Computed values

compound, symmetry, method, atomic volume [A^3/atom], experiment
monoclinic GaAlO3, -, SevenNet-l3i5 (machine-learned potential), 10.2, -
BST50, "Fm-3m, cubic", rigid-ion Morse (force field), 12.5, -
In3Al3SbP2As3, "P31m, trigonal", GGA-PBEsol, 25.4, -
YNb5VSn6, Cmm2, PET-OMAD-S (machine-learned potential), 20.4, -
MgIn2TiN4 (magnesium indium titanium nitride), "P-6m2, hexagonal", PET-OMat-S (machine-learned potential), 13.6, -
MnFe2Co2Ni7, P2/m, GGA-PBEsol, 10.6, -
IrPt2NiSi4 (iridium platinum nickel silicide), "Pm, monoclinic", GGA-PBE, 14.4, -
ScAlN2 (scandium aluminum nitride), "P-4m2, tetragonal", LDA, 12.0, -
orthorhombic antimony selenide, -, PET-MAD-S 1.6+D3(BJ) (machine-learned potential), 27.9, volume = 26.92 Å³/atom (diffraction)
Zn2SeTe, "P3m1, trigonal", GGA-PBEsol, 25.1, -
Si2CGe, "R3m, rhombohedral", r²SCAN, 15.9, -
BaCaCu4O4 (barium calcium copper oxide), "I-4m2, tetragonal", MACE-MPA-0+D3(BJ) (machine-learned potential), 14.9, -
ScInN2 (scandium indium nitride), "P4/mmm, tetragonal", GGA-PBE, 12.5, -
alumina, "R-3, rhombohedral", rigid-ion Morse (force field), 8.6, "Al2O3 (R-3c): volume = 8.47 Å³/atom (300 K, diffraction)"
Ti2Mo3 intermetallic, "C2/m, monoclinic", GGA-PBEsol, 15.4, -
HfZrGeTiO8, "P2, monoclinic", GGA-PBE, 12.8, -
CoRu2Ni2Si10 (cobalt ruthenium nickel silicide), "Imm2, orthorhombic", MACE-MPA-0 (machine-learned potential), 14.1, -
Al6CoNi2 intermetallic, "P-31m, trigonal", PET-OMat-S (machine-learned potential), 13.7, -
CdMgZn2S2Se2, "P2, monoclinic", GGA-PBEsol, 23.0, -
NaAgO, F-43m, GGA-PBEsol, 14.6, NaAgO (I-4m2): volume = 17.37 Å³/atom (diffraction)
GeSi9, "Cm, monoclinic", MACE-MPA-0 (machine-learned potential), 20.7, -
MgCdZnO3 (magnesium cadmium zinc oxide), "Cm, monoclinic", MACE-MPA-0 (machine-learned potential), 13.7, -
Na2PdF4 (sodium palladium fluoride), "P2_1/c, monoclinic", GGA-PBEsol, 13.9, -
NaBaIn2GaP4, "P-42m, tetragonal", GGA-PBE, 28.6, -